L12 Mn3Ir [Pm-3m]
functional: r2SCAN
calculated energy gap: 0.0 eV
experiment: band gap 0 eV (L12 (AuCu3 type), metallic, no gap)

rhombohedral ZnCo₂MnO₄ [R3̄m]
functional: r2SCAN+U+rVV10
calculated energy gap: 2.0 eV

tetragonal RbCuF₃ [P4/mbm]
functional: r2SCAN+rVV10
transport spin polarization for the optimal current direction: 0.0 %
largest altermagnetic splitting between spin-up and spin-down bands: 0.00 eV
average altermagnetic spin splitting: 0.000 eV
energy of the lowest non-altermagnetic order relative to the lowest altermagnetic order: -61.4 meV per magnetic atom

Rb2HgSiTe4 [I-42m]
functional: HSE06
V/N: 36 Å^3/atom

TiPO3F3 [P-1]
functional: r2SCAN+rVV10
net spin moment: 0.0 μB per atom

triclinic TlTeF₅ [P1]
functional: r2SCAN
ΔHf: -2.2 eV/atom

YCo2 [I41/amd]
functional: r2SCAN
V/N: 17 Å^3/atom
experiment: YCo2 (Fd-3m): volume 15.65 Å³/atom (diffraction)

Ba7O2(O2)5 [I4mm]
functional: r2SCAN
net spin moment: 0.0 μB per atom

tetragonal CaSnN₂ [I4̄2d]
functional: r2SCAN
V/N: 16 Å^3/atom

rhombohedral Ni₃TlGeS₂ [R3̄m]
functional: r2SCAN+rVV10
calculated energy gap: 0.0 eV

monoclinic GaO [P2₁/m]
functional: r2SCAN
V/N: 12 Å^3/atom

orthorhombic Cs₃ZrAs₂ [Ibam]
functional: r2SCAN+rVV10
remark: the magnetic order is undecided
largest atomic magnetic moment: 0.46 μ_B
μ_0M_s: 0.00 T
absolute spin polarisation at the Fermi level: 0.0 %
min(E_non-FM) − EFM: -2 meV per magnetic atom